DFT results

Q: What does DFT (PBE) give for ThCr2Si2-type Co2PrSi2 (+0.8% biaxial strain in the (001) plane)?
A: The average volume per atom is 15.4 Å3/atom.

Experiment gives AgP2 (P21/c) a volume of 18.76 Å³/atom (diffraction).
Task: estimate the PBE+D3(BJ) result for silver diphosphide (P21/c, No. 14).
Answer: average volume per atom 18.2 Å3/atom

Q: What does SevenNet-0 (machine-learned potential) give for Sr2RuNbO6 (P4/mmm) (+0.8% biaxial strain in the (110) plane)?
A: The average volume per atom is 13.3 Å3/atom.

Q: What does DFT (PBE) give for RhCuAl (Fmmm)?
A: The average volume per atom is 14.1 Å3/atom.

Q: What does DFT (PBEsol) give for SnPbSSe (R3m, No. 160) (at 2 GPa)?
A: The average volume per atom is 25.2 Å3/atom.

Q: What does DFT (PBEsol) give for Cd4SSe2Te (Pmm2, No. 25) (-1% uniaxial strain along [010])?
A: The average volume per atom is 28.6 Å3/atom.

Q: What does GFN1-xTB (tight binding) give for Si4Ge3Sn (Pm, No. 6)?
A: The average volume per atom is 23.7 Å3/atom.

Q: What does DFT-LDA give for Al5Ga3As8 (P3m1, No. 156) (-1.2% biaxial strain in the (11-20) plane)?
A: The average volume per atom is 21.9 Å3/atom.